First-principles data

According to DFT (PBEsol), MnCo<sub>2</sub>S<sub>4</sub> (P-1, No. 2) (remark: not the ground state) has a calculated band gap E<sub>g</sub> of 0.00 eV.
At the HISS level, AuHf4N2S (P-6m2) shows a calculated band gap E<sub>g</sub> of 0.00 eV.
At the HISS level, C54 titanium disilicide (Fddd, No. 70) (+1% (010) biaxial strain) shows a calculated band gap E<sub>g</sub> of 0.00 eV. In experiments on unstrained TiSi2 (Fddd), the band gap is 0 eV (a metal, no gap).
At the r2SCAN+SOC level, T′-La2CuO4 (I4/mmm) (-2.25% biaxial strain in the (100) plane) (remark: doubtful: the cell isn't fully relaxed) shows a calculated band gap E<sub>g</sub> of 0.00 eV.
At the hybrid DFT (HSE06) level, MgNbIrNi (F-43m) shows a calculated band gap E<sub>g</sub> of 0.00 eV.
At the hybrid DFT (HSE06) level, LaYTl<sub>2</sub>S<sub>4</sub> (P2/m, No. 10) (+2.4% (001) biaxial strain) shows a calculated band gap E<sub>g</sub> of 2.34 eV.
At the HISS level, VAu (P4/nmm, No. 129) (at the lattice parameters of TiAu) shows a calculated band gap E<sub>g</sub> of 0.00 eV.
At the WC level, WPt<sub>2</sub>Cu (P4/mmm, No. 123) (-0.75% (100) biaxial strain) shows a calculated band gap E<sub>g</sub> of 0.00 eV.
According to DFT (LDA), InGa<sub>5</sub>PBi<sub>5</sub> (P3m1, No. 156) has a calculated band gap E<sub>g</sub> of 0.00 eV.
At the hybrid DFT (HSE06) level, LaRu<sub>2</sub>GeP (I4mm, No. 107) (at the lattice parameters of SrRu<sub>2</sub>GeP) shows a calculated band gap E<sub>g</sub> of 0.00 eV.
According to SCAN+rVV10, InGa<sub>2</sub>AlAs<sub>4</sub> (Pmm2, No. 25) has a calculated band gap E<sub>g</sub> of 0.69 eV.
At the hybrid DFT (HSE06) level, CuAl<sub>4</sub>InO<sub>8</sub> (R3m, No. 160) shows a calculated band gap E<sub>g</sub> of 2.11 eV.